First-principles data

r2SCAN gives monoclinic Li5CSe2 in C2/m an E_form of -1.08 eV per atom.

PBEsol+DMFT at 600 K with a fixed double counting gives CoPd2Se4 in C2/m (double counting: fixed, kelvin: 600) a magnetic-ion contribution to the states at the poorer edge of the DMFT gap (0 if there is no gap or a wide band sets it) of 0.0 %.

r2SCAN gives hexagonal OsNiLa2I in P-6m2 a net magnetization of 0.08 μ_B/atom.

r2SCAN gives trigonal PbGe2O6 in P-31m a computed VBM–CBM gap of 0.60 eV.

r²SCAN+rVV10 gives tetragonal CoCuRb2Br6 in I4/mmm a maximum magnetic moment on an individual atom of 2.38 μ_B and a μ_0M of 0.00 T.

PBE predicts that Zr3Cu4Ge2 in P-62m has a net magnetization of 0.00 μ_B/atom.

r²SCAN+rVV10 gives Mn5O8 in C2/m a maximum magnetic moment on an individual atom of 3.94 μ_B, a μ_0M of 0.00 T and an energy of the lowest non-ferromagnetic order relative to the ferromagnetic state of -46 meV per magnetic atom. Measurements on it find an ordered moment of 2.4 μB (for Mn, 9 K, neutron powder diffraction).

r2SCAN gives cubic WNaO3 in Im-3 a net magnetization of 0.00 μ_B/atom.

r2SCAN gives TiBe2Si2 in P-3m1 an E_form of -0.12 eV per atom.

r2SCAN predicts that hexagonal Cu2Co3Th in P6/mmm (remark: the magnetic order is undecided) has a maximum magnetic moment on an individual atom of 1.57 μ_B, a μ_0M of 0.47 T, a magnitude of the spin polarisation P at the Fermi energy of 38 % and an energy of the lowest non-ferromagnetic order relative to the ferromagnetic state of 0.0 meV per magnetic atom.

HSE06 predicts that tetragonal MgNaP in P4/nmm has an E_form of -0.71 eV per atom.

r2SCAN predicts that InPF6 in R-3m has an optical dielectric constant calculated with r2SCAN of 2.37.